First-principles data

We ran DFT (r2SCAN) on B8CuO16Tb2 [No. 14] and found that its volume per atom is 9.8 Å³/atom. In experiments on B8CuO16Tb2 (P21/c), the volume is 9.87 Å³/atom (diffraction).
When C10H13NO2S [No. 2] is calculated with r2SCAN+rVV10, the volume per atom is 9.3 Å³/atom.
We ran DFT (r2SCAN) on Cr2Fe [No. 2] and found that its volume per atom is 12.9 Å³/atom.
We ran DFT (r2SCAN) on AuCuSn2Y2 [No. 6] and found that its volume per atom is 23.8 Å³/atom.